Calculated properties

Task: estimate the HSE result for AgCuMg4Ru2 in P4/mmm (2/2 superlattice).
Answer: N(E) within ~0.4 eV of EF 0.329 states/eV per atom

Q: What does HSE give for ordered Zn0.5Cd0.5S in P4/nmm (2/2 superlattice)?
A: The calculated electronic band gap is 0.97 eV.

Task: estimate the GGA-PBEsol result for Co6AlGa in P4/nmm (2 + 2 superlattice).
Answer: mass per unit volume 8.432 g/cm³, avg. NN distance rNN 2.474 angstrom, unit-cell edge length a 3.625 angstrom, average nearest-neighbor distance around Ga (CN = 12) 2.508 angstrom and average nearest-neighbor distance around Al (CN = 12) 2.502 angstrom

Task: estimate the EV93 result for AgC4CuN6 in C2/m (1/1 superlattice) (remark: doubtful).
Answer: hole effective mass mh* harmonically averaged over directions 6.326 m0

Task: estimate the GGA-PBEsol result for GdRbSSe in P2/m.
Answer: average volume per atom 28.7 A^3/atom

Task: estimate the MACE-MPA-0 (machine-learned potential) result for PtTi3 in Pm-3n.
Answer: average volume per atom 15.9 A^3/atom
In the lab, PtTi3 (Pm-3n) shows a volume of 15.91 Å³/atom (diffraction).

Q: What does optB88-vdW+U+SOC give for AsGd2O8V in I-4m2 (1/1 superlattice)?
A: The CBM effective mass is 2.04 m0.

Q: What does HSE give for AsCdPSi in I2_12_12_1 (1/1 superlattice)?
A: The calculated electronic band gap is 1.89 eV.

Task: estimate the HSE12s result for an atomically thin sheet of CaClSTl (2L, parallel, top-layer Tl over bottom-layer Cl).
Answer: calculated Eg (direct) 1.811 eV

Task: estimate the GGA-PBEsol result for AsAuEu in P6_3/mmc.
Answer: magnetization M 2.33 μB per atom
Measurements on AsAuEu (P63/mmc) find a saturation moment per atom of 2.167 μB (in a saturating field, in the basal plane, 2 K, magnetisation isotherm).

Task: estimate the GGA-PBEsol result for ordered Ba0.5Sr0.5Se0.25S0.25Te0.5 in Pmm2 (1/1 superlattice).
Answer: average volume per atom 35.0 A^3/atom

Task: estimate the WC result for AlFeIrTi in F-43m (remark: doubtful: it includes the strain energy of another functional's geometry).
Answer: formation enthalpy -0.82 eV per atom

Task: estimate the GGA-PBEsol result for NiRh2Ta in Amm2.
Answer: average volume per atom 13.5 A^3/atom

Task: estimate the RPA@r2SCAN result for CaH6MgSr in P3m1 (1/1 superlattice).
Answer: formation enthalpy -0.49 eV per atom

Task: estimate the GGA-PBEsol result for HfTe3Ti in P2_1/m.
Answer: average nearest-neighbor distance around Te (CN = 3) 2.796 angstrom

Task: estimate the MVS result for Mo3Nb2Ta4W3 in R-3m (1/1 superlattice).
Answer: calculated electronic band gap 0.00 eV

Task: estimate the BEEF-vdW result for CrFePt2 in Pmm2 (remark: not the ground state).
Answer: N(E) within ~0.4 eV of EF 1.074 states/eV per atom, spin polarization ratio near the Fermi energy 0.08 % and largest local magnetic moment (spin contribution) 3.118 μ_B

Task: estimate the HSE06+D3 result for a sheet of Sc2Se3 (two layers, turned 180°, Se over a deeper Se).
Answer: IP 6.97 eV

Task: estimate the PET-OMat-S (machine-learned potential) result for ordered InTe0.5Se0.5 in R3m.
Answer: average volume per atom 29.3 A^3/atom

Task: estimate the DFT-LDA result for Al2CdY3 in P4/mmm.
Answer: N(E) within ~0.4 eV of EF 0.589 states/eV per atom

Q: What does PBEsol+U+SOC give for AmOCl in P4/nmm?
A: The magnetization M is 1.86 μB per atom.

Task: estimate the r²SCAN result for Co2Ta in Fd-3m.
Answer: magnetization M 1.04 μB per atom

Task: estimate the GGA-PBEsol result for Ti2PdIrSiGe in Pm (1 + 1 superlattice).
Answer: calculated electronic band gap 0.00 eV

Q: What does PET-OMat-S (machine-learned potential) give for ordered MnCoPtAl0.5Ga0.5 in P-4m2 (1/1 superlattice)?
A: The compression modulus is 171 GPa.

Q: What does r2SCAN+D3(BJ) give for ordered Hf0.5Ti0.5Te2 in C2/m?
A: The formation enthalpy is -0.90 eV per atom.

Q: What does r²SCAN give for S4SeSr6Te in C2?
A: The formation enthalpy is -2.35 eV per atom.

Task: estimate the HSE result for ordered ScZr1.5Ti1.5P2 in Pmm2 (1/1 superlattice).
Answer: calculated electronic band gap 0.00 eV

Task: estimate the HSE result for ordered NiZn0.5Hg0.5Ga in Pmmm (1/1 superlattice) (remark: doubtful: it includes the strain energy of another functional's geometry).
Answer: formation enthalpy -0.19 eV per atom

Q: What does rMS-RPBEl give for InMg2Pt3 in P4/mmm?
A: The N(E) within ~0.4 eV of EF is 0.282 states/eV per atom.

Q: What does MACE-MPA-0 (machine-learned potential) give for SnZr in Cmcm?
A: The average volume per atom is 23.1 A^3/atom.

Q: What does PET-OMat-S (machine-learned potential) give for CoNbNi4 in F-43m?
A: The formation enthalpy is -0.12 eV per atom.

Task: estimate the BEEF-vdW result for CoCuPt in C2/m (remark: doubtful: it includes the strain energy of another functional's geometry).
Answer: formation enthalpy 0.02 eV per atom